First-principles data

At the PBE level, LaIr3Si2 (P6/mmm) (-3% biaxial strain in the (0001) plane) shows an average volume per atom of 16.4 Å^3/atom.
At the LAK level, ordered Hf0.2Zr0.4Ti0.4N (R3m, no. 160) shows a computed energy band gap of 0.00 eV.
At the PBE level, SnPb6S7 (R-3m, no. 166) (remark: doubtful) shows a conduction-band effective mass of 0.14 m_0.
At the r2SCAN level, Pd8PI (P-4) (remark: doubtful: it includes the strain energy of another functional's geometry) shows a formation enthalpy of -0.16 eV per atom.
At the PBEsol level, TaHfSi (Pnma, no. 62) shows an average volume per atom of 17.2 Å^3/atom.
At the r2SCAN level, Hg3Cd2MgS6 (P3m1, no. 156) shows a hole eff. mass (directional harmonic avg.) of 0.267 m_0.
At the revPBE level, Bi2CuNi5 (Amm2, no. 38) shows an average volume per atom of 15.4 Å^3/atom.
According to r2SCAN, PbAg2SiS4 (C2/m, no. 12) (remark: doubtful: it includes the strain energy of another functional's geometry) has a formation enthalpy of -0.27 eV per atom.
According to PET-OMAD-S (machine-learned potential), Ti2TaHfSi4 (Pmmm, no. 47) has a B0 of 142 GPa.
According to HSEsol, ordered CaZr0.5Ti0.5O3 (P4/mmm, no. 123) has a computed minimum direct energy gap of 3.550 eV.
At the LDA level, lead(II) telluride (P63/mmc, no. 194) shows an average volume per atom of 40.4 Å^3/atom. As measured, PbTe (Fm-3m) has a volume of 29.18 Å³/atom (diffraction).
According to PBE, TiWAl6 (C2/m) has an average volume per atom of 15.4 Å^3/atom.
At the SevenNet-l3i5 (machine-learned potential) level, Ni3IrSi4 (Pm, no. 6) shows a B0 of 179 GPa.
According to r2SCAN+D3(BJ), SnSTe (P3m1, no. 156) (+3% axial strain in the [0001] direction) has an electronic density of states near the Fermi level (within about 0.4 eV) of 0.273 states/eV per atom, a strain energy per atom of 1.676 meV atom⁻¹ and an axial stress under uniaxial loading (tensile positive) of 0.621 GPa.
According to AM05, AlSc5N6 (P31m, no. 157) (in the AlGa5N6 lattice) has a computed energy band gap of 2.84 eV.
According to PBE, beta-tin (under biaxial strain of +3% in the (001) plane) (remark: doubtful) has a strain energy per atom of 13.43 meV atom⁻¹.
According to PBEsol, In3P2As (Imm2, no. 44) has a formation enthalpy of -0.20 eV per atom.
At the MACE-MPA-0 (machine-learned potential) level, tetragonal rutile stannic oxide shows a lowest optical phonon frequency at Γ (imaginary shown as negative) of 112.3 cm⁻¹.
According to vdW-DF2, TiWO4 (P-6m2, no. 187) (in the WMoO4 lattice) (remark: doubtful) has an electronic density of states near the Fermi level (within about 0.2 eV) of 0.147 states/eV per atom.
At the LDA level, MoFe2B4 (Immm) (+2.25% biaxial strain in the (100) plane) shows an electronic density of states near the Fermi level (within about 0.2 eV) of 0.536 states/eV per atom, a near-EF spin polarization of -54.73 % and a highest spin moment of any atom of 0.721 Bohr magnetons.
At the HSE06@PBE level, InGaAl2P4 (Cm) shows a computed minimum direct energy gap of 2.456 eV.
At the PBEsol level, Mg6As3Bi (R-3m, no. 166) (under biaxial strain of +0.75% in the (0001) plane) shows an average volume per atom of 25.0 Å^3/atom.
At the revPBE level, 4H-SiC (P63mc) shows a computed minimum direct energy gap of 3.355 eV. Measurements on SiC (3C, F-43m) find a smallest direct gap of 6.0 eV (298 K).
At the PBE level, Si3P4 (P63/m) shows a formation enthalpy of 0.08 eV per atom.
According to PW91, RbCs5Br6 (P2/m, no. 10) (-2.4% axial strain in the [100] direction) has a strain energy per atom of 1.598 meV atom⁻¹ and an axial stress under uniaxial loading (tensile positive) of -0.541 GPa.
At the PBEsol level, ordered Hg0.25Zn0.75S (P3m1, no. 156) (under biaxial strain of +2% in the (10-10) plane) shows an average volume per atom of 21.1 Å^3/atom.
At the PBE+D3(BJ) level, ordered W0.25Mo0.75SSe (Cm, no. 8) (+3% axial strain in the [001] direction) shows an a of 25.43 angstrom, a lattice constant b of 3.198 angstrom, a c-axis lattice parameter of 5.727 angstrom, a density ρ of 6.685 g/cm^3, an avg. NN distance rNN of 2.448 angstrom and a minimum first-shell distance around W of 2.413 angstrom.
According to PBEsol, Ni3Co3Fe2 (Pmmm, no. 47) has a total magnetic moment per atom of 1.50 Bohr magnetons per atom.
At the revPBE level, ordered CuTe0.5Se0.5 (P-6m2, no. 187) (under biaxial strain of -2% in the (0001) plane) shows an electronic density of states near the Fermi level (within about 0.2 eV) of 0.626 states/eV per atom, a strain energy per atom of 3.930 meV atom⁻¹ and an average in-plane stress (tensile positive) of -1.330 GPa.
At the PBE level, WSnO5 (I4mm, no. 107) (under an applied pressure of 2 GPa) shows a computed minimum direct energy gap of 2.213 eV.
According to revTPSS, SiC7 (P-43m, no. 215) has a computed minimum direct energy gap of 2.786 eV.
At the r2SCAN level, KInZr2O6 (P4/mmm) (at 5 GPa) shows an average volume per atom of 13.4 Å^3/atom.